Na₃AsO₃S [R3c] by HSE06 -> calculated band gap 4.8 eV
Ti4Ru3Pt [Pmmm] by r2SCAN -> calculated band gap 0.0 eV
Cd₂Cr₃IrS₈ [Pmma] by r2SCAN -> calculated band gap 1.3 eV
SrHfO3 [Pnma] by DD-r2SCANH with spin-orbit coupling -> calculated band gap 6.8 eV [experimental value: SrHfO3 (Pnma): band gap = 6.1 eV (film, spectroscopic ellipsometry)]
CsNb₃O₈ [Pnma] by HSE06 -> calculated band gap 4.0 eV
GaSnF₇ [P2₁] by DD-r2SCANH with spin-orbit coupling -> calculated band gap 8.9 eV
La₃VO₆ [Cmc2₁] by HSE06 -> calculated band gap 2.6 eV
Mg₂ZnBeTe₄ [Pc] by HSE06 -> calculated band gap 3.2 eV
Mg₄CdTeSe₄ [Imm2] by HSE06 -> calculated band gap 2.3 eV
barium borate [P2₁/c] by r2SCAN+rVV10 -> calculated band gap 5.5 eV [experimental value: BaB2O4 (β, R3c): band gap = 6.24 eV (single crystal, 298 K, indirect, optical absorption edge)]
Bi₁₀MnTe₇ [P3m1] by HSE06 -> calculated band gap 0.0 eV
Ba₂₄Zr₃TcO₃₁Cl [P4mm] by r2SCAN -> calculated band gap 1.4 eV